Calculated properties

r2SCAN meta-GGA predicts that a (100)-oriented SrBaF₄ surface in P4/nmm (slab thickness = 8.4 Å) has a calculated Eg of 6.31 eV. DFT-LDA predicts that a 2D sheet of AlCl₃ in C2/m (number of layers: 2) has a CBM depth below vacuum of 2.57 eV. GGA-PBE predicts that beta-Ga₂O₃ in C2/m has a volume per atom of 11.0 A^3/atom. As measured, it has a volume of 10.44 Å³/atom (273 K, diffraction). PBE+D3(BJ) gives a 2D sheet of SnTi₃Se₈ in P3̄m1 (1 ML) a work function of 5.32 eV. GGA-PBEsol gives the (11-20) surface of SnGeSTe in R3m (4.1 Å film) a VBM depth below vacuum of 4.85 eV. GGA-PBE predicts that a (100)-oriented ZnYAsO surface in P4/nmm (slab thickness = 5.9 Å) has a VBM depth below vacuum of 3.51 eV. MEAM (force field) predicts that a (110)-oriented face-centered cubic Ti surface (slab thickness = 22.9 Å) has a specific surface energy of 2.27 J/m^2. In the lab, Ti (phase not stated) shows a mean surface energy of 1.69 J/m² (solid-vapor, at the melting point). GGA-PBEsol gives a (112̄0)-oriented PdTeSe surface in P3m1 (slab thickness = 3.9 Å) a CBM depth below vacuum of 4.18 eV. DFT-LDA predicts that a (111)-oriented ZnAu₃ surface in Pm3̄m (slab thickness = 7.0 Å) has a work function of 5.26 eV. DFT-LDA predicts that a sheet of SnGeSeTe in Pmc21 (3 layers) (remark: doubtful) has a VBM depth below vacuum of 4.52 eV. GGA-PBEsol predicts that CdBa₅O₆ in Pmmm has a calculated density of 6.416 g/cm^3, a mean nearest-neighbor separation of 2.616 Å, an a-axis length of 3.773 Å, a b lattice parameter of 5.410 Å, a unit cell dimension c of 11.35 Å and a mean nearest-neighbour (NN) distance of barium for a coordination number of 6 of 2.709 Å. PET-OMAD-S (machine-learned potential) gives Cu₄NbTi in Amm2 (remark: without LO-TO splitting) a highest optical phonon frequency at Γ of 261 1/cm. HSE06 hybrid DFT gives a neutral In vacancy (V_In) (site 4 of 5) in a sheet of GaIn₅Se₆ (periodic cell with 36 atoms) a CBM depth below vacuum of 5.83 eV. DFT-LDA gives AlAgTe₂ in I4̄2d a ΔEf of -0.30 eV atom⁻¹. revPBE predicts that ZrHfSr₂O₆ in I4/m has a direction-averaged hole mass mh (harmonic mean) of 2.310 m_0 and a highest Gamma-point phonon wavenumber of the calculated cell of 771.3 1/cm. GGA-PBEsol predicts that PtSeTe in P3m1 has a volume per atom of 21.8 A^3/atom.